Simulation summary

- orthorhombic Mg$_{2}$ZnSeS$_{2}$ (310) surface (Cmc2$_{1}$): r2SCAN surface energy 0.53 J m-2
- Zn5Te4S (I-4): r2SCAN+rVV10 V/N 26.1 Å³ per atom
- tetragonal ReAlGe (I4mm): HSE06 with spin-orbit coupling where it matters, at 300 K density of states effective mass for electrons m$_{de}$ with the HSE06 hybrid functional 0.61 m0
- trigonal LaSnBO$_{5}$ (11$\bar{2}$0) surface (P3$_{1}$): r2SCAN (remark: may be polar) surface energy 0.98 J m-2
- monoclinic Ca$_{2}$(O$_{2}$)Cl$_{2}$ (C2/m): r2SCAN incompressibility 21 GPa
- hexagonal InAlO$_{3}$ (P6$_{3}$/mmc): r2SCAN+rVV10 incompressibility 211 GPa
- TiAl3-type TaGa$_{3}$: r2SCAN ρ(300 K) for 8 nm × 8 nm wire from r2SCAN 67.9 μΩ cm
- Ti$_{2}$GaC MAX phase: G₀W₀@r2SCAN hot-electron lifetime at 2 eV (G0W0) 6.9 fs, G0W0 electron inelastic scattering length at 2 eV 2.2 nm, G0W0 electron inelastic scattering length at 5 eV 0.5 nm, τ$_{h}$ at 2 eV (G₀W₀) 6.5 fs, inelastic scattering length of holes at 2 eV in the G0W0 approximation 2.8 nm
- Ga4SnSb2Te (I-4), temperature: 300: Boltzmann equation in r2SCAN+rVV10 lattice thermal conductivity (κ$_{xx}$ + κ$_{yy}$ + κ$_{zz}$)/3 at room temperature (r2SCAN, BTE) 12.99 W m⁻¹ K⁻¹, minimum over directions of the lattice thermal conductivity κ$_{l}$ at room temperature from r2SCAN Boltzmann transport 12.31 W m⁻¹ K⁻¹, r2SCAN Boltzmann-transport lattice thermal conductivity anisotropy (highest/lowest direction) at room temperature 1.08, mean relative spectral width of the phonon modes at room temperature from Boltzmann transport theory at the r²SCAN level 0.78 %, off-diagonal share of the lattice thermal conductivity at room temperature from r2SCAN Boltzmann transport 1.11 %
- Sn3Se4 (R-3m): isotropic Eliashberg theory in PBEsol isotropic Eliashberg T$_{c}$ 1.4 K
- tetragonal ordered MgTe$_{0.75}$S$_{0.25}$ (P$\bar{4}$m2), temperature: 300, mass of: S, mass: 79.0: Boltzmann equation in r2SCAN+rVV10, with S's mass set to 79 off-diagonal share of the phonon thermal conductivity at room temperature from r2SCAN Boltzmann transport with one atomic species assigned a different mass 0.72 %, four-phonon scattering fraction for heat-carrying modes at room temperature from the Boltzmann transport equation with r2SCAN and an altered atomic mass for one element 15.3 %, Λ$_{50}$ at room temperature (phonon BTE, r2SCAN, mass of one element changed) 79.3 nm, κ$_{L}$ along a at room temperature (BTE, r2SCAN, one element's mass modified) 9.61 W m⁻¹ K⁻¹, κ$_{L}$ along b at room temperature (r2SCAN, phonon BTE, modified mass for one element) 9.61 W m⁻¹ K⁻¹, r²SCAN Boltzmann transport lattice thermal conductivity κ$_{lat}$ along c at room temperature with an artificial mass for one element 7.05 W m⁻¹ K⁻¹
- tetragonal HfMoN (P4/nmm): r2SCAN incompressibility 268 GPa
- marcasite-type RuP2 (Pnnm): HSE06 lattice thermal conductivity along the a axis at room temperature from the Boltzmann transport equation with HSE06 49.79 W m⁻¹ K⁻¹, κ$_{ph}$,b (300 K, HSE06 BTE) 52.96 W m⁻¹ K⁻¹, lattice thermal conductivity along the c axis at room temperature (BTE, HSE06) 57.75 W m⁻¹ K⁻¹, cutoff MFP giving half of the total lattice thermal conductivity at room temperature by the BTE with the HSE06 hybrid functional 102.9 nm, average isotopically pure lattice thermal conductivity at room temperature (BTE, HSE06) 59.05 W m⁻¹ K⁻¹, 4-phonon scattering normalised by total scattering for heat-transporting modes at room temperature (phonon Boltzmann equation, HSE06 hybrid DFT) 1.6 %
- LiCd2InSe4 (Cm): PBEsol, with the gap widened to HSE06's ε$_{∞}$ (scissor-corrected to the HSE06 gap) 5.8, static dielectric constant with the band gap corrected to the HSE06 value 9.5
- matlockite-type SrBrF: r2SCAN incompressibility 42 GPa; vs measured: bulk modulus 51 GPa
- tetragonal WRh$_{6}$Sn (111) surface (P4/mmm): r2SCAN surface energy 2.35 J m-2
- monoclinic ZrNb$_{5}$C$_{4}$ (100) surface (C2/m): r2SCAN surface energy 2.11 J m-2
- Sc4NiIr2 (R-3m): r2SCAN density ρ 8.08 g/cm³, energy relative to competing phases -8 meV atom⁻¹, cohesive energy per atom 5.85 eV per atom, DOS at the Fermi level 0.51 per eV per atom
- chalcopyrite ZnSiP$_{2}$ (I$\bar{4}$2d): r2SCANh ε$_{s}$ 10.7; vs measured: static permittivity 11.52 (average over crystal directions)
- rhombohedral Y$_{2}$Ir$_{3}$Si (R$\bar{3}$m): r2SCAN density ρ 12.49 g/cm³, energy relative to competing phases 22 meV atom⁻¹, cohesive energy per atom 6.72 eV per atom, DOS at the Fermi level 0.56 per eV per atom
- Ni3Al7 (Im-3m): Meep, on r2SCAN dense L/S contrast of the mask 91.7 %, mask-induced best-focus difference between two pitches 14.6 nm
- Be2PN3 (Cmc21): AMSET without the carriers' screening of phonons (r2SCAN's bands fitted to HSE06's, with spin-orbit coupling) relative contribution of polar optical phonons to hole scattering in the pure crystal at 600 K 97 %, AMSET peak σS² along the most favorable axis divided by σS² along the least favorable axis at equal p-type doping and 600 K 1.9, AMSET best-axis power factor S²σ at optimal hole doping at 600 K 16.2 μW/(cm K²), AMSET-predicted p-type electrical conductivity at a carrier density of 10¹⁹ cm⁻³ and T = 600 K 23 S/cm, AMSET-calculated mobility at 600 K for a hole concentration of 10¹⁹ cm⁻³ 14 cm² V⁻¹ s⁻¹
- triclinic Ba$_{2}$Zn$_{7}$F$_{18}$ (P$\bar{1}$): HSE06, on the structure from r2SCAN, of the electrons alone, at long wavelengths Δn (HSE06) 0.015, n (HSE06) 1.530
- tetragonal CsI$_{2}$F (110) surface (P4/mmm): r2SCAN+rVV10 surface energy 0.14 J m-2